BaAlGa (space group P-6m2)
functional: vdW-DF2
bulk modulus: 31 GPa

rock-salt ZrN (space group Fm-3m)
functional: DFT (r2SCAN)
bulk modulus: 264 GPa
measured: bulk modulus = 216 GPa (single crystal, from measured single-crystal elastic constants)

Al₃PAs₂ (space group Imm2)
functional: DFT-PBEsol
bulk modulus: 77 GPa

Fe₃Co₃PtNi₅ (space group Pm)
functional: EAM (force field)
bulk modulus: 170 GPa

Ta5NbN3 (space group Cm)
functional: PET-MAD-S 1.6 (machine-learned potential)
bulk modulus: 239 GPa

beryllium dichloride (BeCl₂) (space group P3̄m1)
functional: DFT (LDA)
bulk modulus: 35 GPa

Li2MgPb (space group Fm-3m), on the lattice of Li2CdPb
functional: DFT (LDA)
bulk modulus: 40 GPa

Mg6As2BiSb (space group Ama2)
functional: SevenNet-l3i5 (machine-learned potential)
bulk modulus: 37 GPa

MgGd (space group Pm3̄m), at the lattice parameters of MgSc
functional: MACE-MPA-0 (machine-learned potential)
bulk modulus: 72 GPa

MgZnGe2O6 (space group R3)
functional: SevenNet-l3i5 (machine-learned potential)
bulk modulus: 161 GPa

B20 nickel monosilicide
functional: DFT-PBE
bulk modulus: 180 GPa
measured: bulk modulus = 161 GPa (powder, diamond anvil cell XRD at room temperature)

Cu₂Co₃Ni₃ (space group P4̄m2)
functional: EAM (force field)
bulk modulus: 167 GPa

cubic perovskite strontium hafnium sulfide
functional: DFT-PBE
bulk modulus: 79 GPa

NaLiTa₂O₆ (space group R3)
functional: DFT-PBEsol
bulk modulus: 121 GPa

In2ScAlO4 (space group P-3m1)
functional: PBE+U
bulk modulus: 125 GPa

TaNbP₂ (space group Cc)
functional: PET-MAD-S 1.6+D3(BJ) (machine-learned potential)
bulk modulus: 172 GPa

CoAuCu₂Sn₄ (space group P3m1)
functional: PET-OMat-S (machine-learned potential)
bulk modulus: 84 GPa

dicalcium nitride hydride (Ca₂NH) (space group P3̄m1)
functional: DFT-PBE
bulk modulus: 48 GPa

Fe₂Co₂Pd (space group R3m)
functional: EAM (force field)
bulk modulus: 149 GPa

Sn₄Si₃C (space group Pm)
functional: GFN1-xTB (tight binding)
bulk modulus: 113 GPa

antifluorite dimagnesium germanide (space group Fm3̄m)
functional: DFT-PBEsol
bulk modulus: 53 GPa
measured: bulk modulus = 54.6 GPa (single crystal, from measured single-crystal elastic constants)

SnGe₂SiO₈ (space group P2)
functional: DFT-PBE
bulk modulus: 215 GPa

indium monophosphide (InP) (space group R3̄m)
functional: PET-OMat-S+D3(BJ) (machine-learned potential)
bulk modulus: 58 GPa
measured: InP (F-43m): bulk modulus = 71 GPa (from measured elastic constants)

Pb₂SnS₃ (space group P3̄m1)
functional: DFT-PBEsol
bulk modulus: 60 GPa